Compound, Symmetry, Case, Functional, Remark, Result, measured
ordered In0.2Sc0.8N, "R-3m, no. 166", -, PBEsol, -, E_f -1.62 eV per atom, -
PbI2, -, "sheet, +2% biaxial strain in its plane", CHGNet 0.3.0 (machine-learned potential), without LO-TO splitting, highest phonon wavenumber at q = 0 (without LO–TO splitting) 64 1/cm, -
Heusler TiCo2Sn, -, -, LDA, -, total magnetic moment per atom 0.39 μB/atom, saturation moment per atom = 0.49 μB
Hf2VNi, P4/mmm, -, MACE-MPA-0 (machine-learned potential), without LO-TO splitting, highest phonon wavenumber at q = 0 (without LO–TO splitting) 194 1/cm, -
MgSiO3, "C2/m, no. 12", -, SevenNet-0 (machine-learned potential), without LO-TO splitting, highest phonon wavenumber at q = 0 (without LO–TO splitting) 1007 1/cm, "MgSiO3 (R-3): highest zone-centre phonon = 802 cm⁻¹ (powder, 293 K, Raman spectroscopy)"
In5Bi, "R-3m, no. 166", -, PBEsol, -, density of states within about 0.2 eV of the Fermi energy 0.322 states/eV per atom, -
monoclinic WP2, -, -3% uniaxial strain along [010], PBEsol, -, density of states within about 0.2 eV of the Fermi energy 0.251 states/eV per atom; E_strain 12.48 meV per atom; uniaxial normal stress (compression negative) -9.283 GPa, -
ordered Cd0.75Hg0.25Se, "R3m, no. 160", -, PBEsol, -, lattice constant a 4.319 Å; c-axis length 42.24 Å; density ρ 6.232 g/cm³; avg. NN distance rNN 2.641 Å, -
Nb3C2, "P63/mmc, no. 194", -, PET-MAD-S 1.6 (machine-learned potential), -, atomic volume 13.5 Å³/atom, -
SiGe5Sb8, Pm, -, LDA, -, atomic volume 29.6 Å³/atom, -
HfSnSe4, -, "sheet, +1% uniaxial strain along a shortest lattice vector", LDA, -, work function φ 6.20 eV, -
MoGeSi, "I4mm, no. 107", +2% biaxial strain in the (001) plane, PBEsol, -, atomic volume 14.8 Å³/atom, -
HfZrO4, P-4m2, "+3% biaxial strain in the (001) plane, other dimensions held", PBE, -, E_strain 33.29 meV per atom; mean in-plane stress (negative in compression) 15.12 GPa, -
BiSb3Te6, -, sheet, HSE06@PBE, "doubtful: the k-points may have missed a band edge, or a crossing of bands", calculated electronic band gap 1.11 eV, -
HfZrSe4, P21/m, -, PBEsol, -, density ρ 6.087 g/cm³; avg. NN distance rNN 2.585 Å; lattice constant a 7.455 Å; b 5.306 Å; c-axis length 8.078 Å; angle between the a and c axes of the conventional cell 90.06 °, -
KCuNbN2, "P-4m2, no. 115", +1.6% biaxial strain in the (100) plane, PBEsol, -, c-axis length 6.323 Å; density ρ 4.343 g/cm³; avg. NN distance rNN 2.213 Å; distance from potassium to the closest atom in its first coordination shell 2.874 Å; maximum first-shell K–neighbour separation r_max 3.174 Å; ε⊥ (normal to the (100) plane) -1.132 %, -
Ca6AuAl, "C2/m, no. 12", -, PBE, -, density of states within about 0.2 eV of the Fermi energy 1.017 states/eV per atom, -
GeSi2O6, "C222, no. 21", "+3% biaxial strain in the (001) plane, other dimensions held", PBE, -, me* 0.52 m_0, -
WAs2, I4/mmm, -, MS2, -, calculated electronic band gap 0.00 eV, -
NaH6TeO6F, R3, -, PBE, -, lattice constant a 6.149 Å; c-axis length 13.56 Å; density ρ 3.048 g/cm³; avg. NN distance rNN 1.198 Å, -
hexagonal CdTe, "P63mc, no. 186", +0.5% uniaxial strain along [1-100], PET-OMat-S+D3(BJ) (machine-learned potential), without LO-TO splitting, highest phonon wavenumber at q = 0 (without LO–TO splitting) 148 1/cm, unstrained CdTe (F-43m): highest zone-centre phonon = 141 cm⁻¹ (Raman scattering)
Na5Sr2Bi3, "I4/mmm, no. 139", -, PET-OMat-S (machine-learned potential), -, shear modulus (VRH average) 9.80 GPa; E_VRH 24.77 GPa; single-crystal elastic constant C11 31.01 GPa; single-crystal elastic constant C12 12.83 GPa; single-crystal elastic constant C13 11.50 GPa; single-crystal elastic constant C33 24.68 GPa, -
ZrTiSi2, Pmn21, -, PBE, -, lattice constant a 3.728 Å; b 6.771 Å; c-axis length 5.183 Å; density ρ 4.957 g/cm³; avg. NN distance rNN 2.545 Å; distance from zirconium to the closest atom in its first coordination shell 2.704 Å, -
18R-ZnS, -, -, PBE, -, E_f -0.80 eV per atom, "ZnS (F-43m): formation enthalpy = -206 kJ/mol (298 K, thermochemical tables)"